Computed values

KOH·5H2O in P1; r²SCAN+rVV10; formation energy: -1.14 eV per atom
tetragonal Ca1 La1 Si1 in I4/mmm, No. 139; r2SCAN meta-GGA; theoretical density: 3.94 g/cm³; decomposition energy (negative if stable): 68 meV atom⁻¹; cohesion energy: 4.12 eV per atom; total density of states (TDOS) at E_F: 0.35 per eV per atom
Ba2ZnI4F2 in P-4m2; r2SCAN meta-GGA; bulk modulus K: 13 GPa
tetragonal Co1 I4 Li2 in I-42m, No. 121; r²SCAN+U+rVV10; theoretical density: 4.02 g/cm³; decomposition energy (negative if stable): 11 meV atom⁻¹
tetragonal Ac1 Al1 F6 in P4_2/mcm, No. 132; r²SCAN+rVV10; formation energy: -4.20 eV per atom
cubic Au1 Dy1 Sn1 in F-43m, No. 216; r2SCAN meta-GGA (remark: 4f moments left out); net spin moment: 0.00 μ_B/atom
tetragonal Cr1 O2 Sr1 in P4/mmm, No. 123; PBE0; net spin moment: 0.00 μ_B/atom
orthorhombic Ag1 Au1 S1 in Cmcm, No. 63; r2SCAN meta-GGA; clamped-ion permittivity ε_∞ computed with the r2SCAN functional: 9.33
rhombohedral sodium lanthanum titanate in R32, No. 155; r2SCAN meta-GGA; clamped-ion permittivity ε_∞ computed with the r2SCAN functional: 5.86
monoclinic sodium orthosilicate in C2/c, No. 15; r2SCAN meta-GGA; mean atomic volume: 12.8 A^3/atom; vs experiment: Na4SiO4 (P-1): volume 12.71 Å³/atom (diffraction)
hexagonal Na2 Pd1 Te1 in P6_3/mmc, No. 194; DFT (PBE); mean atomic volume: 24.2 A^3/atom
ThSbSe in P4/nmm; r²SCAN+rVV10; net spin moment: 0.00 μ_B/atom
triclinic H6 P2 S1 Se1 in P1, No. 1; r²SCAN+D4; theoretical density: 1.94 g/cm³
monoclinic Ta1 Tc1 Te4 in Pc, No. 7; r²SCAN+rVV10; decomposition energy (negative if stable): -16 meV atom⁻¹
Sc3Pt3AlSi2 in P-62m, compare: mixture; LDA against the same mixture; ΔE_LDA vs. competing-phase mixture: 8 meV atom⁻¹
tetragonal B2 O5 Pa1 in I4_1/amd, No. 141; r2SCAN meta-GGA; net spin moment: 0.00 μ_B/atom